DFT results

We ran r2SCAN on Li4Ir3Al5 (space group Imm2, orthorhombic) and found that its atomic volume is 13 A^3/atom. When Rb2CdO2 (space group Cm) (no spin) is calculated with r2SCAN, the atomic volume is 23 A^3/atom. We ran r2SCAN on Y5Zr16N24 (space group P-3m1, trigonal) and found that its atomic volume is 14 A^3/atom. When Hg7In2Se8S2 (space group P-4) is calculated with r2SCAN+rVV10, the atomic volume is 28 A^3/atom. We ran r2SCAN on La6Zn2O6Te2Se3 (space group Imm2, orthorhombic) and found that its atomic volume is 22 A^3/atom. When BaSrZr8Tc6Bi2 (space group Pmma) is calculated with r2SCAN, the atomic volume is 23 A^3/atom. When CdZn3Sn4N8 (space group P-4, tetragonal) is calculated with r2SCAN, the atomic volume is 14 A^3/atom. When KLi4Ti4Ga6 (space group P4/mmm, tetragonal) (spin-unpolarized) is calculated with r2SCAN+rVV10, the atomic volume is 19 A^3/atom. We ran HSE06+D3 on AgCuBeSiTe4 (space group I-4, tetragonal) and found that its atomic volume is 25 A^3/atom. When Lu3Pd2 (space group I4/mmm) is calculated with r2SCAN+rVV10, the atomic volume is 22 A^3/atom. We ran r2SCAN on KNa2PO4 (space group I-42m, tetragonal) and found that its atomic volume is 14 A^3/atom. We ran r2SCAN+rVV10 on CoTe3 (space group P21/c) and found that its atomic volume is 24 A^3/atom. When PrAl3C3 (space group P-6m2, hexagonal) is calculated with r2SCAN, the atomic volume is 13 A^3/atom. We ran HSE06 on RaHf3V8O24 (space group P-1) and found that its atomic volume is 14 A^3/atom. When MgB2Se4 (space group I-4, tetragonal) is calculated with HSEsol, the atomic volume is 19 A^3/atom. We ran r2SCAN on hafnium monosilicide (space group I4_1/amd, tetragonal) and found that its atomic volume is 17 A^3/atom. Experimentally, HfSi (Pnma) has a volume of 16.97 Å³/atom (diffraction). When HfOs2Al2 (space group I4/mmm) is calculated with r2SCAN, the atomic volume is 15 A^3/atom. We ran r2SCAN+rVV10 on Cs4CaH4S (space group I4/m, tetragonal) and found that its atomic volume is 28 A^3/atom. When Ta3Ge (space group P4_2/n, tetragonal) is calculated with r2SCAN+rVV10, the atomic volume is 17 A^3/atom. We ran r2SCAN on GaTiTe2 (space group P63/mmc) and found that its atomic volume is 26 A^3/atom. We ran r2SCAN on FePtAl (space group P6_3/mmc, hexagonal) and found that its atomic volume is 14 A^3/atom. When K2Sc6Te9 (space group P6_3/mcm, hexagonal) is calculated with r2SCAN+rVV10, the atomic volume is 31 A^3/atom. When FeRuRhGe (space group F-43m, cubic) is calculated with r2SCAN, the atomic volume is 13 A^3/atom. When Ba3SrO4 (space group Pm-3m, cubic) is calculated with r2SCAN, the atomic volume is 20 A^3/atom.